Simulation summary

Measurements on ZnSe (F-43m) find a band gap of 2.7 eV (p-type). When zinc-blende ZnSe (F-43m) (+3% biaxial strain in the (110) plane, other dimensions held) is calculated with mBJ, the calculated direct band gap is 2.515 eV.
When rocksalt BaTe (uniaxial [110] strain of +1.5%) is calculated with rSCAN, the calculated direct band gap is 2.265 eV.
In the lab, unstrained SiC (3C, F-43m) shows a smallest direct gap of 6.0 eV (298 K). We ran GFN1-xTB (tight binding) on 3C-SiC (F-43m) (-1.2% uniaxial strain along [110]) and found that its calculated direct band gap is 3.771 eV.
In the lab, GaAl2N3 (alloy, P63mc) shows a band gap of 4.87 eV (film, optical transmittance and reflectance). When GaAl2N3 (P3m1) (-3% biaxial strain in the (0001) plane, other dimensions held) is calculated with GW (G₀W₀@PBE), the calculated direct band gap is 4.742 eV.